formula  symmetry  system  observed  theory  remark  result
rock salt AlN with Mg on 16.7% of the cation sites and Hf on 16.7% of the cation sites  -  stress-free, one quasi-random Al32Mg8Hf8N48 cell  -  LDA  not checked against measurements  lattice constant a 4.165 Å
polar o-HfO2 with 12.5% of the cations replaced by Ti  -  0 GPa, Hf28Ti4O64 quasirandom supercell, single configuration  -  HSE06  not checked against measurements  lattice constant a 5.256 Å; lattice constant b 4.992 Å; lattice constant c 5.039 Å
RuMo2B2  Pnnm  c < a < b setting  -  r²SCAN  -  lattice constant a 7.475 Å; lattice constant b 9.576 Å; lattice constant c 3.078 Å
Ag2LaSi2  I4/mmm  -  a = 4.295, c = 10.64 Å (diffraction)  r²SCAN  -  lattice constant a 4.312 Å; lattice constant c 10.636 Å